Formula; Symmetry; Case; measured; Theory; Remark; Result
Cs3Bi; Fm-3m; -; density 4.92 g/cm³ (β), a = 9.31 Å (BiF3 type); DFT (r2SCAN); -; "mass density 4.909 g/cm^3; mean nearest-neighbour (NN) spacing 4.057 angstrom; length of lattice vector a 9.368 angstrom; average nearest-neighbor distance at the 8-coordinate Bi site 4.057 angstrom"
Ni2AsBr; P-4m2; +1.2% strain applied along the [100] axis; -; AM05+U; -; V/N 18 A^3/atom
FeNi3; I4/mmm; -; FeNi3 (phase not stated): ordered moment 2.91 μB (for Fe); DFT (r2SCAN); -; "electronic density of states near the Fermi level (within about 0.2 eV) 0.858 states/eV per atom; average electron speed at the Fermi level 2.835 10⁵ m/s; spin polarisation near the Fermi level -68.07 %; largest single-site spin moment (m_max) 3.061 μB"
Hf4PbSrBa2O12; I4/mmm; -2.4% strain applied along the [100] axis; -; DFT (r2SCAN); -; "lattice parameter c 16.61 angstrom; mass density 8.743 g/cm^3; mean nearest-neighbour (NN) spacing 2.218 angstrom; shortest Ba–X distance (X in the first shell) 2.856 angstrom; maximum distance from Ba to its first-shell neighbors 2.953 angstrom; mean ε_trans 0.655 %"
Ag2BaAs2; I4/mmm; -; volume 23.02 Å³/atom (295 K, diffraction); DFT (r2SCAN); -; V/N 24 A^3/atom
C40 TaSi2; P6422; -0.75% biaxial strain in the (11-20) plane; unstrained TaSi2 (P6422): volume 14.47 Å³/atom (diffraction); DFT-PBEsol; -; V/N 14 A^3/atom
YIn2N3; Immm; -; -; mBJ; -; direction-averaged hole mass m_h (harmonic mean) 0.539 m_e
IrCoNiSi6; I4mm; +1.5% biaxial strain in the (001) plane; -; PET-MAD-S 1.6 (machine-learned potential); -; "strain energy 2.869 meV atom⁻¹; mean in-plane stress σ_∥ (positive = tensile) 2.246 GPa"
GeSi2O6; C2/c; -; -; DFT-PBE; -; conduction-band effective mass 0.52 m_e
ordered Sc0.5Al0.5N; P3m1; -; -; DFT (LDA); -; theoretical min. direct gap 3.092 eV
V2SrO6; Fm-3m; -; -; PET-MAD-S 1.6+D3(BJ) (machine-learned potential); -; "polycrystalline shear modulus in the Voigt-Reuss-Hill approximation 134.2 GPa; VRH Young's modulus 331.6 GPa; elastic stiffness coefficient c11 425.9 GPa; elastic stiffness coefficient c12 100.4 GPa; elastic stiffness coefficient c44 117.9 GPa; Poisson's ratio (Voigt–Reuss–Hill average) 0.235"
Hf2ScLaO7; C2/c; C2 ordering, 33% unlike pairs; -; hybrid DFT (HSE06); -; theoretical energy gap 5.8 eV
Ge2PBr; -; sheet, -2% biaxial strain in its plane; -; DFT-PBEsol; doubtful; conduction-band effective mass 0.38 m_e
Ni5Au2; C2/m; -; -; MACE-MPA-0 (machine-learned potential); -; lowest optical phonon frequency at Γ (imaginary shown as negative) 79.64 cm^-1
ZnMg4Sb; R-3m; -; -; PET-OMAD-S (machine-learned potential); without LO-TO splitting; highest-frequency Γ mode without LO–TO splitting 253 cm^-1
HfSTe; -; sheet, +0.75% in-plane biaxial strain; -; DFT (r2SCAN); -; "strain energy 1.320 meV atom⁻¹; mean normal membrane stress (tension positive) 0.823 N/m"
ordered Hf0.25Ti0.75O2; Cmmm; +3% biaxial strain parallel to (010); -; DFT-PBE; -; V/N 12 A^3/atom
NaCl-type TiS; -; -; TiS (R-3m): volume 14.86 Å³/atom (diffraction); DFT-PBE; -; V/N 15 A^3/atom
Fe2Si; P63/mmc; -; Fe2Si (phase not stated): formation enthalpy -77.9 kJ/mol, or -0.269 eV/atom; DFT-PBEsol; -; formation enthalpy -0.3 eV atom⁻¹
ZrS2; -; sheet; -; MS2; -; electron affinity 5.2 eV
Cd4SSeTe2; Pm; at 0.5 GPa; -; DFT-PBE; -; "maximum distance from Cd to its first-shell neighbors 2.857 angstrom; volume change -1.195 %"
In2GaAlO6; R3; -; -; DFT-PBEsol; without LO-TO splitting; highest-frequency Γ mode without LO–TO splitting 645 cm^-1
β-tin Si; I41/amd; +1% biaxial strain in the (001) plane; unstrained Si (diamond type, Fd-3m): density 2.33 g/cm³; DFT-PBEsol; -; "length of lattice vector a 4.816 angstrom; lattice parameter c 2.613 angstrom; mass density 3.077 g/cm^3; mean nearest-neighbour (NN) spacing 2.495 angstrom; shortest Si–X distance (X in the first shell) 2.495 angstrom; maximum distance from Si to its first-shell neighbors 2.613 angstrom"
Mg4SSeTe2; P-42m; +1% biaxial strain in the (001) plane, other dimensions held; -; DFT-PBEsol; without LO-TO splitting; highest-frequency Γ mode without LO–TO splitting 303 cm^-1